First-principles data

compound & space group & case & theory & calculated VBM–CBM gap [eV] & experiment \\
\hline
monoclinic RbCdFe$_2$Cl$_8$ & C2/m, #12 & - & HSE06 & 0.34 & - \\
orthorhombic Pb$_4$V$_2$O$_4$(Se$_2$O$_5$)(SeO$_3$)$_4$ & Fdd2, #43 & at the r2SCAN geometry & G0W0@HSE06 & 4.47 & - \\
tetragonal MgZrNi$_2$Bi$_2$ & I-42d, #122 & - & GW (G0W0@HSE06) & 0.44 & - \\
cubic Cs$_2$RbCdF$_6$ & Fm-3m, #225 & - & HSE06 & 0.34 & - \\
orthorhombic magnesium thioindate (MgIn$_2$S$_4$) & Imma, #74 & - & MS2 & 1.49 & - \\
monoclinic CuGaOS & P2$_1$/c, #14 & - & GW (G0W0@r2SCAN) & 1.50 & - \\
epsilon-iron monosilicide & - & - & HSE06 & 0.00 & band gap 0.06 eV (cubic, approximate, below 100 K; gap closes at higher temperature) \\
rhombohedral CuPS$_3$ & R-3, #148 & - & HSE06 & 0.49 & CuPS3 (P42/mnm): band gap 2.2 eV (298 K, UV-vis diffuse reflectance) \\
tetragonal lanthanum copper oxysulfide (LaCuOS) & P4/nmm, #129 & - & GW (G0W0@r2SCAN) & 3.09 & band gap 3.1 eV (ZrCuSiAs type, direct) \\
orthorhombic KV$_2$O$_4$(IO$_3$)$_3$ & Ima2, #46 & at the r2SCAN geometry & G0W0@r2SCAN & 3.09 & - \\
monoclinic Cu$_2$ZnSiSeS$_3$ & Cm, #8 & - & GW (G0W0@r2SCAN) & 2.34 & - \\
(V$_{0.625}$Mn$_{0.375}$)$_2$O$_5$ & Pmmn, #59 & random mixed crystal & HSE06 & 2.37 & - \\
rhombohedral MnSc$_7$Cl$_{12}$ & R-3, #148 & - & HSE06 & 0.15 & - \\
Ca3Cu2Zn2P4 & P-3m1 & - & GW (G0W0@HSE06) & 1.01 & - \\
monoclinic TlCeCr$_2$O$_8$ & C2/m, #12 & - & HSE06 & 1.96 & - \\
Cu2BeGeS4 & I-42m & - & GW (G0W0@r2SCAN) & 1.66 & - \\
delafossite copper(I) ferrite & R-3m, #166 & - & HSE06+D3 & 1.82 & band gap 1.5 eV (p-type) \\
trigonal Rb$_3$Cu$_2$VCl$_9$ & P-3m1, #164 & - & HSE06 & 0.41 & - \\
rhombohedral Li$_3$CuFe$_3$O$_8$ & R-3m, #166 & - & HSE06 & 0.33 & - \\
SrLaRh2O6 & Pmn21 & - & HSE06 & 0.52 & - \\
Mn3CrTe4 & P-3m1 & - & HSE06 & 0.35 & - \\
tetragonal LaCeAg$_2$O$_2$Se$_2$ & P4mm, #99 & - & HSE06 & 2.00 & - \\
kesterite-type copper magnesium tin selenide & - & - & GW (G0W0@HSE06) & 1.28 & - \\
double perovskite lanthanum magnesium titanate & - & at the r2SCAN geometry & G0W0@r2SCAN, plus r2SCAN's shift by spin-orbit coupling & 5.21 & - \\